First-principles data

Compound	Symmetry	System	Method	Remark	Result	observed
CaZrSb	I4/mmm	(001) surface plane	DFT-r2SCAN	-	specific surface energy 0.45 J/m²	-
Ti2Sn	I4/mcm	-	DFT-r2SCAN	-	formation energy -0.19 eV atom⁻¹	-
Ti8CN7	Fm-3m	-	DFT-r2SCAN	-	calculated density 5.36 g/cm³; E_hull (compound itself excluded from the hull) 1 meV atom⁻¹; atomization energy per atom 6.75 eV atom⁻¹; density of states at the Fermi level 0.38 per eV per atom	-
Mg2Ni4C	I4/mmm	(001) surface, no spin	DFT-r2SCAN	-	work function 4.19 eV	-
Ti5TaC3	C2/m	-	DFT-r2SCAN	-	shear modulus 124 GPa; Young's modulus of elasticity 309 GPa	-
BaCu2SnSe4	Ama2	-	an optimally tuned hybrid (PBE-based, with a spin-orbit correction)	-	calculated smallest vertical gap minus fundamental gap at the optimally tuned hybrid level 0.00 eV	-
Mg7BeAl16Ge8N32	I-42m	-	r2SCANh	-	calculated fundamental gap including spin–orbit effects 4.75 eV; calculated density 3.94 g/cm³; E_hull (compound itself excluded from the hull) 45 meV atom⁻¹	-
CdAlSbSe	Pmn2_1	-	DFT-r2SCAN	-	cell volume per atom 28.9 Å³/atom	-
LaMgGeSi	I4_1/amd	B_{i}	DFT-r2SCAN	with the framework broken	B binding energy (one added atom) -2.14 eV	-
Zr2SeS2	Fddd	(100) surface	DFT-r2SCAN	-	specific surface energy 0.52 J/m²	-
ordered Sn0.875Ge0.125O2	Immm	Ti_{Ge}	r2SCAN, against HSE06's band edges	-	donor transition level below the conduction band minimum 2.51 eV; deepest defect transition level, from the nearer of the VBM and CBM 0.33 eV	-
B35 CoSn	-	(0001) surface plane, nonmagnetic calculation	RPBE	-	specific surface energy 1.03 J/m²	-
Li4Sr3Si2N6	C2/m	(001) surface plane	r2SCAN+rVV10	-	specific surface energy 1.21 J/m²	-
GdNiAl4	Cmcm	-	DFT-r2SCAN	-	largest atomic magnetic moment 7.13 μ_B; magnetisation μ_0M 0.00 T; absolute DOS spin polarization at E_F 0.00 %; lowest energy among non-FM spin configurations, referenced to FM -19 meV per magnetic atom	-
Ca2PN3	Cmce	-	DFT-HSE06	-	calculated band gap E_g 3.89 eV	-
akermanite Ca2MgSi2O7	-	-	DFT-HSE06	-	calculated band gap E_g 6.26 eV	optical gap = 7.0 eV (roughly, between 10 K and room temperature, from the excitation spectra of Eu²⁺)
Pd5Sn2	Pnma	-	DFT-r2SCAN	-	magnetic moment per atom 0.00 μ_B/atom	-
ordered Ge0.125Si0.875	P-43m	-	r2SCANh	-	calculated smallest direct band-gap energy E_g,dir 1.01 eV; calculated fundamental gap including spin–orbit effects 0.98 eV; calculated density 2.74 g/cm³; E_hull (compound itself excluded from the hull) 4 meV atom⁻¹	-
PrRh2Si2	I4/mmm	-	DFT-r2SCAN	-	calculated density 7.80 g/cm³; E_hull (compound itself excluded from the hull) -84 meV atom⁻¹; density of states at the Fermi level 0.51 per eV per atom	-
cubic In2Ge2O7	-	-	DFT-HSE06	-	cell volume per atom 10.4 Å³/atom	In2Ge2O7 (C2/m): volume = 12.73 Å³/atom (300 K, diffraction)
ordered In0.75Al0.25P	P-43m	(110) surface plane	HSE06, as a correction to r2SCAN+rVV10	-	ionisation energy calculated with HSE06 5.79 eV; hybrid-functional (HSE06) electron affinity at the most stable facet 3.72 eV	-
Ga3SbTe3	Cm	-	r2SCAN+rVV10	-	compression modulus 36 GPa	-
Nb16Be24Si8Br	P1	nonmagnetic calculation	DFT-r2SCAN	-	cell volume per atom 12.4 Å³/atom	-
La4Bi2O	I4mm	-	r2SCAN+rVV10	-	shear modulus 32 GPa; Young's modulus of elasticity 83 GPa	-